Computed values

## Na2LiGaAs2 (Cmce)
MACE-MPA-0 (machine-learned potential) results
volume: 21.3 Å³ per atom
observed: volume 20.82 Å³/atom (diffraction)

## Al3GaN4 (Pm-3m)
PBEsol results
volume: 8.6 Å³ per atom

## orthorhombic TiCaO3 (Pnma)
PBEsol results
volume: 11.0 Å³ per atom
observed: volume 11.17 Å³/atom (diffraction)

## brookite TiO2
PBEsol results
volume: 10.7 Å³ per atom
observed: volume 10.72 Å³/atom (diffraction)